## Zr$_{2}$TiN$_{3}$ in P2$_{1}$/m, -2% biaxial strain parallel to (010)
SevenNet-0 (machine-learned potential) results
energy relative to the unstrained cell: 11.90 meV/atom
mean in-plane stress, positive in tension: -8.487 GPa

## Sb$_{2}$SeTe$_{2}$, free-standing 2D crystal, biaxial in-plane strain ε = +0.75%
DFT (LDA) results
lowest optical phonon at the zone centre (negative if imaginary): 51.33 cm⁻¹

## LuTaP$_{2}$Cl$_{2}$ in R-3m
PET-OMat-S (machine-learned potential) results
elastic constant C44: 24.83 GPa

## NbWCN in Pmm2, shear strain of +6.75% between the [010] and [001] directions
PW91 results
density of states within about 0.2 eV of the Fermi level: 0.110 states/eV per atom

## GeSiO$_{4}$ in P2$_{1}$
SCAN results
remark: doubtful: it includes the strain energy of another functional's geometry
energy of formation: -2.41 eV per atom

## elemental silicon in I4/mmm, starting from the I4/mmm structure
DFT (LDA) results
density of states within about 0.2 eV of the Fermi level: 0.394 states/eV per atom
mean Fermi velocity: 17.74 10⁵ m/s
energy relative to the diamond structure: 388.2 meV/atom

## B2 caesium chloride
DFT-PBE results
remark: doubtful: it includes the strain energy of another functional's geometry
energy relative to the rocksalt structure: 67.58 meV/atom

## Cu2Te in Fm-3m
AM05 results
volume: 19.0 Å³ per atom

## KF in Fm-3m, -2% uniaxial strain along [001]
DFT-PBEsol results
calculated smallest direct gap: 6.161 eV
measured: unstrained KF (Fm-3m): band gap 10.9 eV

## KMnBi in P4/nmm
DFT-r2SCAN results
calculated smallest direct gap: 0.929 eV

## CsLuMn$_{2}$O$_{6}$ in P-6m2
DFT-PBE results
calculated band gap: 0.00 eV

## potassium hexachlorohafnate(IV) in Fm-3m
DFT-r2SCAN results
calculated band gap: 4.45 eV